When rhombohedral KBiO₂ (R-3m) (10 GPa) is calculated with GGA-PBE, the calculated electronic band gap is 1.02 eV.
We ran PBE+D3(BJ) on monoclinic WSSe (Cm) (+1.6% biaxial strain parallel to (100), zero out-of-plane strain) and found that its calculated electronic band gap is 0.79 eV. Experimentally, WSSe (P3m1) has an optical gap of 1.9 eV (film, 1 layer, 0 K, photoluminescence).
When monoclinic GeSi₂ (Cm) (uniaxial strain ∥ [100]: +2%, transverse dimensions constant) is calculated with GGA-PBE, the calculated electronic band gap is 0.44 eV.
When HfZrSe4 (P-4m2) is calculated with r²SCAN, the calculated electronic band gap is 0.63 eV.
When rhombohedral CoCO₃ (R-3c) is calculated with LDA, the calculated electronic band gap is 0.00 eV.
When tetragonal SnO₂ (P4₂/nmc) is calculated with WC, the calculated electronic band gap is 0.67 eV. Experimentally, SnO2 (rutile, P42/mnm) has a band gap of 3.5 eV.
We ran r²SCAN on monoclinic TaTiN₂ (Cm) (ordering with Imm2 symmetry, 62% of pairs unlike) and found that its calculated electronic band gap is 0.00 eV.
When monoclinic Mg₅CdO₆ (C2/m) (+1.5% biaxial strain parallel to (001), zero out-of-plane strain) is calculated with HSE06@PBE, the calculated electronic band gap is 4.33 eV.